Simulation summary

| Crystal | Symmetry | Case | Theory | Remark | Result | experiment |
|---|---|---|---|---|---|---|
| titanium tungsten silicide (Ti$_2$WSi$_6$) | - | (100)-oriented slab, film thickness ca. 8 Å, Miller indices {001} in the underlying tetragonal lattice, Ge substitution at the outermost Si positions | PBEsol | - | calculated band gap E$_g$ 0.00 eV | - |
| rhombohedral scandium bismuth iron oxide (ScBi$_2$FeO$_6$) | R3 | Cl on the O site (site 1 of 2), with 16.7% chlorine | r2SCAN | not the ground state | cell spin magnetic moment 4 μ_B; maximum atom-resolved spin moment 3.295 μ_B | - |
| CeFeNiSi | Cmcm | (001) surface, 6.0 Å film | PBE | doubtful | total magnetic moment per atom 0.16 μB/atom | - |
| cubic SeTe$_3$Zn$_4$ | P$\bar{4}$3m | - | Stillinger-Weber (force field) | - | bulk modulus B$_0$ 64 GPa | - |
| monoclinic Nb$_2$SSe$_7$Ta$_2$ | Cm | two-dimensional (2D) nanosheet, 2 layers thick | PBE+D3(BJ) | - | average distance from each atom to its closest neighbor 2.550 Å; thickness t measured between outermost atomic centres 9.714 Å; mean layer spacing 6.319 Å | - |
| rhombohedral Pb$_2$SeTe | R$\bar{3}$m | (11$\bar{2}$0) face, 4.4 Å slab | HSE03 | - | calculated lowest direct bandgap 1.739 eV | bulk PbSe0.5Te0.5 (alloy, Fm-3m): band gap 0.3 eV (300 K, optical gap) |
| rhombohedral GeSi$_2$Sn | R3m | (11$\bar{2}$0) face, 8.3 Å slab, dangling bonds saturated with H | HSE06 | - | conduction band minimum below the vacuum level 3.12 eV | - |
| corundum O$_3$V$_2$ | R$\bar{3}$c | (0001) face, 4.7 Å slab | PBEsol | - | average distance from each atom to its closest neighbor 1.815 Å; geometric slab thickness excluding atomic radii 3.643 Å; separation of the closest pair of atoms 1.782 Å | - |